Computed values

PET-MAD-S 1.6 (machine-learned potential) run on MoW2O9 (Cmmm, No. 65) finished: volume = 15 Å³ per atom
DFT (LDA) run on Ta2SrLi2O7 (I4/mmm, No. 139) finished: volume = 11 Å³ per atom [measured: volume = 11.83 Å³/atom (diffraction)]